Zr5C2N3 (R-3m), +2.4% biaxial strain in the (0001) plane by DFT-PBE => DOS within ~0.2 eV of E_F 0.250 states/eV per atom
La2BiAlO6 (P4/mmm) by LAK (remark: doubtful) => DOS within ~0.2 eV of E_F 0.239 states/eV per atom
BiRuO3 (R3c), -1.2% biaxial strain in the (0001) plane by DFT-PBE => DOS within ~0.2 eV of E_F 0.721 states/eV per atom, energy relative to the unstrained structure 3.335 meV atom⁻¹, mean in-plane stress (negative in compression) -3.406 GPa
Ge4C (Imma) by GFN1-xTB (tight binding) => DOS within ~0.2 eV of E_F 0.266 states/eV per atom
CoPd (P3m1), -1.2% uniaxial strain along [0001] by DFT-PBE => DOS within ~0.2 eV of E_F 1.022 states/eV per atom, spin polarisation near the Fermi level -70.58 %, maximum site-projected spin moment 2.042 Bohr magnetons, energy relative to the unstrained structure 1.421 meV atom⁻¹, longitudinal stress in uniaxial tension (+) or compression (−) -3.007 GPa; vs lab value: unstrained CoPd (alloy, Fm-3m): ordered moment 2 μB (for Co, neutron diffuse scattering)
MnTe (P6_3/mmc) by AM05 (remark: doubtful) => DOS within ~0.2 eV of E_F 0.352 states/eV per atom
CrSbCl (P3m1) by rev-vdW-DF2 (remark: not the ground state) => DOS within ~0.2 eV of E_F 0.740 states/eV per atom, Fermi-surface average of v_F 2.545 10⁵ m/s, spin polarisation near the Fermi level 63.56 %, maximum site-projected spin moment 3.363 Bohr magnetons
Cu4AuAgSn4 (Pm) by vdW-DF-cx => DOS within ~0.2 eV of E_F 0.349 states/eV per atom
NiTe2 (P6_3/mmc) by PBE+D3(BJ) => DOS within ~0.2 eV of E_F 0.511 states/eV per atom
LiInB2Si2 (P-3m1), at 3 GPa by vdW-DF-C09 => DOS within ~0.2 eV of E_F 0.222 states/eV per atom
SnSi3 (P3m1), on the lattice of GeSi3 by AM05 => DOS within ~0.2 eV of E_F 0.114 states/eV per atom
TaNbS5 (I4mm) by DFT-PBE => DOS within ~0.2 eV of E_F 0.449 states/eV per atom
VRuSi (P31m), on the lattice of WRuSi by r2SCAN+rVV10 (remark: doubtful: the average over energy may be far from the value at the Fermi level itself, and can even change the other way) => DOS within ~0.2 eV of E_F 0.717 states/eV per atom
TaNbN2 (Pmm2) by revPBE => DOS within ~0.2 eV of E_F 0.058 states/eV per atom
TaNbCN (P4/mmm), +2.4% biaxial strain in the (100) plane, other dimensions held by DFT-PBEsol => DOS within ~0.2 eV of E_F 0.410 states/eV per atom, Fermi-surface average of v_F 8.222 10⁵ m/s, energy relative to the unstrained structure 28.11 meV atom⁻¹, mean in-plane stress (negative in compression) 17.02 GPa
TiZrTe4 (P2/m), +2.4% uniaxial strain along [010], other dimensions held by rev-vdW-DF2 (remark: doubtful) => DOS within ~0.2 eV of E_F 0.386 states/eV per atom
MoSn2S6 (C2/m), +2% uniaxial strain along [100], other dimensions held by rev-vdW-DF2 => DOS within ~0.2 eV of E_F 0.457 states/eV per atom, spin polarisation near the Fermi level 37.35 %, maximum site-projected spin moment 0.489 Bohr magnetons, energy relative to the unstrained structure 3.344 meV atom⁻¹, longitudinal stress in uniaxial tension (+) or compression (−) 2.635 GPa
Ge5Si2C (P3m1), +1% biaxial strain in the (0001) plane by DFT (LDA) => DOS within ~0.2 eV of E_F 0.079 states/eV per atom, energy relative to the unstrained structure 2.177 meV atom⁻¹, mean in-plane stress (negative in compression) 1.958 GPa
SnReSSe3 (P3m1), -1% biaxial strain in the (0001) plane by PBE+D3(BJ) => DOS within ~0.2 eV of E_F 0.590 states/eV per atom, energy relative to the unstrained structure 1.892 meV atom⁻¹, mean in-plane stress (negative in compression) -1.342 GPa
VSn2S6 (P-3m1), +3% uniaxial strain along [0001] by rev-vdW-DF2 => DOS within ~0.2 eV of E_F 0.293 states/eV per atom, spin polarisation near the Fermi level 90.34 %, maximum site-projected spin moment 1.126 Bohr magnetons, energy relative to the unstrained structure 1.097 meV atom⁻¹, longitudinal stress in uniaxial tension (+) or compression (−) 0.746 GPa
Fe3Ni2 (C2/m), -1.5% uniaxial strain along [001] by DFT-PBEsol => DOS within ~0.2 eV of E_F 1.118 states/eV per atom, spin polarisation near the Fermi level -40.97 %, maximum site-projected spin moment 2.478 Bohr magnetons, energy relative to the unstrained structure 3.008 meV atom⁻¹, longitudinal stress in uniaxial tension (+) or compression (−) -5.429 GPa; vs lab value: unstrained Fe0.6Ni0.4 (alloy, Fm-3m): ordered moment 2.44 μB (polycrystal, for Fe, 298 K, disordered, neutron scattering)
BaHgPb (C2/m), +4.5% biaxial strain in the (001) plane, other dimensions held by DFT-PBEsol (remark: doubtful) => DOS within ~0.2 eV of E_F 0.293 states/eV per atom
ZrTi2VSi4 (Pmmm), +4.5% shear strain between [100] and [010] by DFT-PBE => DOS within ~0.2 eV of E_F 0.574 states/eV per atom
NbMoS4 (P-6m2), +0.5% uniaxial strain along [1-100] by DFT-PBEsol => DOS within ~0.2 eV of E_F 0.428 states/eV per atom
SnSi3CGe3 (Pm), +2% biaxial strain in the (001) plane by optB88-vdW => DOS within ~0.2 eV of E_F 0.135 states/eV per atom
Mn6In2CN (P4/mmm) by DFT-PBEsol => DOS within ~0.2 eV of E_F 0.809 states/eV per atom, spin polarisation near the Fermi level -27.50 %, maximum site-projected spin moment 1.237 Bohr magnetons
L12 NbCo3 (Pm-3m), -1% biaxial strain in the (001) plane by DFT-PBE => DOS within ~0.2 eV of E_F 1.022 states/eV per atom, Fermi-surface average of v_F 2.542 10⁵ m/s, energy relative to the unstrained structure 3.074 meV atom⁻¹, mean in-plane stress (negative in compression) -3.880 GPa
Zr2CSn MAX phase by DFT-PBE => DOS within ~0.2 eV of E_F 0.405 states/eV per atom
TlSe (P6_3/mmc), started as NiAs type by MS2 => DOS within ~0.2 eV of E_F 0.337 states/eV per atom
fcc Y by DFT (r2SCAN) => DOS within ~0.2 eV of E_F 1.687 states/eV per atom, Fermi-surface average of v_F 3.295 10⁵ m/s, Hill-averaged shear modulus G_H 17.72 GPa, Hill-averaged Young's modulus 45.99 GPa, elastic stiffness c11 49.99 GPa, elastic stiffness c12 31.73 GPa; vs lab value: Y (P63/mmc): Young's modulus 66.1 GPa; Y (hcp, P63/mmc): shear modulus 25.8 GPa
BeSnCTe (I2_12_12_1) by DFT (r2SCAN) (remark: doubtful) => DOS within ~0.2 eV of E_F 0.102 states/eV per atom
CsKCrF6 (F-43m) by DFT-PBE => DOS within ~0.2 eV of E_F 0.844 states/eV per atom, spin polarisation near the Fermi level 100 %, maximum site-projected spin moment 2.061 Bohr magnetons